DFT-r2SCAN run on scheelite-type YVO4 finished: lattice parameter a = 5.034 Å, length of lattice vector c = 11.20 Å, volumetric mass density = 4.770 g/cm³, nearest-neighbor distance averaged over all atoms = 1.832 Å, average nearest-neighbor distance around V (CN = 4) = 1.727 Å; vs measured: a = 5.032, c = 11.233 Å (powder, synchrotron X-ray diffraction); YVO4 (I41/amd): density = 4.22 g/cm³ (298 K)
DFT-r2SCAN run on SrMg5Pd2 [Immm] finished: lattice parameter a = 4.334 Å, lattice constant b = 8.156 Å, length of lattice vector c = 10.35 Å, volumetric mass density = 3.829 g/cm³, nearest-neighbor distance averaged over all atoms = 2.755 Å, minimum interatomic distance = 2.596 Å
DFT-r2SCAN run on orthorhombic B5P2AsSb2 [#44], Te_Sb (site 1 of 2), sublattice concentration 1/10 finished: lattice parameter a = 3.436 Å, lattice constant b = 3.437 Å, length of lattice vector c = 24.49 Å, mean dopant–neighbour distance over the 4 closest atoms = 2.236 Å, volume change per atom = 0.035 %
DFT-r2SCAN run on orthorhombic IrCuAl2 [#67] finished: lattice parameter a = 5.070 Å, lattice constant b = 8.058 Å, length of lattice vector c = 5.204 Å; vs measured: a = 5.065 Å (X-ray powder diffraction, on the paper's own axes)
DFT-r2SCAN run on cubic IrCu7 [#225] finished: lattice parameter a = 7.248 Å
DFT-r2SCAN run on Mg2RuGa3 [R-3m] finished: lattice parameter a = 5.235 Å, length of lattice vector c = 12.43 Å
DFT-r2SCAN run on tetragonal Mg3Sc12Zr [#123], Hf_Sc (site 2 of 5), sublattice concentration 1/24 finished: lattice parameter a = 4.600 Å, length of lattice vector c = 18.30 Å, mean dopant–neighbour distance over the 12 closest atoms = 3.205 Å, volume change per atom = -0.354 %
DFT-r2SCAN run on HgGa2Po4 [I-42m], Al substituting for Ga, 1 in 10 finished: lattice parameter a = 6.181 Å, length of lattice vector c = 12.93 Å, mean dopant–neighbour distance over the 4 closest atoms = 2.760 Å, volume change per atom = 0.113 %
DFT-r2SCAN run on orthorhombic Mg2GaPN4 [#31], Hg_Ga, sublattice concentration 1/4 finished: lattice parameter a = 6.272 Å, lattice constant b = 5.641 Å, length of lattice vector c = 5.108 Å, mean dopant–neighbour distance over the 4 closest atoms = 2.273 Å, volume change per atom = 2.885 %
r2SCAN+rVV10 run on 6R-TaS2 [#160] finished: lattice parameter a = 3.343 Å, length of lattice vector c = 35.98 Å; vs measured: a = 3.34 Å (6R)
DFT-r2SCAN run on tetragonal ordered Mg0.5Hg0.25Zn0.25Se [#121], Sb_Mg, sublattice concentration 1/8 finished: lattice parameter a = 6.037 Å, length of lattice vector c = 11.75 Å, mean dopant–neighbour distance over the 4 closest atoms = 2.802 Å, volume change per atom = 2.751 %
DFT-PBEsol run on orthorhombic Y2BiSbO8 [#65] finished: lattice parameter a = 6.900 Å, lattice constant b = 7.214 Å, length of lattice vector c = 6.650 Å
DFT-r2SCAN run on tetragonal Ni2B [#140], Cd_Ni, sublattice concentration 1/16 finished: lattice parameter a = 4.996 Å, length of lattice vector c = 4.282 Å, mean dopant–neighbour distance over the 15 closest atoms = 2.552 Å, volume change per atom = 4.450 %
DFT-r2SCAN run on monoclinic Sc5HfN6 [#12] finished: lattice parameter a = 5.512 Å, lattice constant b = 9.541 Å, length of lattice vector c = 5.510 Å, volumetric mass density = 5.924 g/cm³, nearest-neighbor distance averaged over all atoms = 2.233 Å, lattice parameter β (conventional cell) = 109.5 deg
DFT-r2SCAN run on cubic InCuBi [#216] finished: lattice parameter a = 6.575 Å, volumetric mass density = 9.051 g/cm³, nearest-neighbor distance averaged over all atoms = 2.847 Å, average nearest-neighbor distance around Bi (CN = 4) = 2.847 Å
DFT-r2SCAN run on SrSi2-type BaSi2 finished: lattice parameter a = 6.740 Å, volumetric mass density = 4.198 g/cm³, nearest-neighbor distance averaged over all atoms = 2.766 Å, minimum interatomic distance = 2.451 Å; vs measured: a = 6.715 Å; BaSi2 (orthorhombic BaSi2 type, Pnma): density = 3.54 g/cm³
DFT-r2SCAN run on BaAuPb6 [P4/mmm] finished: lattice parameter a = 5.022 Å, length of lattice vector c = 10.66 Å, volumetric mass density = 9.740 g/cm³, nearest-neighbor distance averaged over all atoms = 3.185 Å, average nearest-neighbor distance around Au (CN = 8) = 3.051 Å
DFT-r2SCAN run on hexagonal CaSb [#194] finished: lattice parameter a = 4.791 Å, length of lattice vector c = 6.565 Å
DFT-r2SCAN run on MgZr3O [Pm-3m], N substituting for O, 1 in 8 finished: lattice parameter a = 4.505 Å, mean dopant–neighbour distance over the 6 closest atoms = 2.238 Å, volume change per atom = -0.010 %
DFT-r2SCAN run on Zr4Co7Ge6 [Im-3m], Mn substituting for Zr, 25% Mn finished: lattice parameter a = 7.768 Å, mean dopant–neighbour distance over the 12 closest atoms = 2.735 Å, volume change per atom = -2.186 %
DFT-r2SCAN run on rock-salt MgSe [Fm-3m], Te substituting for Se, 1 in 27 finished: lattice parameter a = 5.492 Å, mean dopant–neighbour distance over the 6 closest atoms = 2.850 Å, volume change per atom = 1.077 %
r2SCAN+D3(BJ) run on triclinic ordered Hf0.5Zr0.25Ti0.25S2 [#1] finished: lattice parameter a = 3.593 Å, lattice constant b = 6.222 Å, length of lattice vector c = 12.18 Å
DFT-PBEsol run on tetragonal MnAgIn2Te4 [#121], Ge_In, sublattice concentration 1/8 finished: lattice parameter a = 6.480 Å, length of lattice vector c = 12.52 Å, mean dopant–neighbour distance over the 4 closest atoms = 2.851 Å, volume change per atom = -0.177 %
DFT-r2SCAN run on orthorhombic Mg2CuGa8 [#65] finished: lattice parameter a = 5.912 Å, lattice constant b = 5.916 Å, length of lattice vector c = 10.88 Å
r2SCAN+D3(BJ) run on tetragonal TiTe [#129] finished: lattice parameter a = 3.559 Å, length of lattice vector c = 7.020 Å
DFT-HSE06 run on monoclinic K2NaInAs2 [#15] finished: lattice parameter a = 9.613 Å, lattice constant b = 15.34 Å, length of lattice vector c = 6.797 Å
DFT-r2SCAN run on cubic InFeF3 [#221], Pb_In, sublattice concentration 1/8 finished: lattice parameter a = 4.164 Å, mean dopant–neighbour distance over the 12 closest atoms = 2.777 Å, volume change per atom = 0.858 %
r2SCAN+rVV10 run on PbSnS2 [R3m] finished: lattice parameter a = 4.025 Å, length of lattice vector c = 22.38 Å
HSE06+D3 run on monoclinic ordered SnMoS2.5Se1.5 [#8] finished: lattice parameter a = 13.20 Å, lattice constant b = 3.399 Å, length of lattice vector c = 12.22 Å, volumetric mass density = 5.166 g/cm³, nearest-neighbor distance averaged over all atoms = 2.445 Å, lattice parameter β (conventional cell) = 104.3 deg
DFT-r2SCAN run on Al6P5As [C222], Ge substituting for Al (next to 4 P), 8.33% Ge finished: lattice parameter a = 5.534 Å, lattice constant b = 16.43 Å, length of lattice vector c = 5.529 Å, mean dopant–neighbour distance over the 4 closest atoms = 2.409 Å, volume change per atom = 0.101 %
r2SCAN+rVV10 run on monoclinic ordered W0.5Mo0.5S0.5Te1.5 [#6] finished: lattice parameter a = 6.276 Å, lattice constant b = 3.370 Å, length of lattice vector c = 13.90 Å
DFT-r2SCAN run on NiCu2Al4 [I4/mmm] finished: lattice parameter a = 5.743 Å, length of lattice vector c = 5.865 Å